DFT results

As measured, Sr3Ti2O7 (I4/mmm) has a = 3.9 Å (Ruddlesden-Popper n=2). Within vdW-DF2, Ruddlesden–Popper Sr3Ti2O7 (space group I4/mmm) is found to have a lattice parameter a of 3.982 Å and a c-axis length of 20.807 Å.
In the lab, TmNi2B2C (I4/mmm) shows a = 3.487, c = 10.586 Å (295 K, neutron diffraction). TmNi2B2C (space group I4/mmm) was studied in RPBE, where its lattice parameter a equals 3.520 Å and its c-axis length equals 10.594 Å.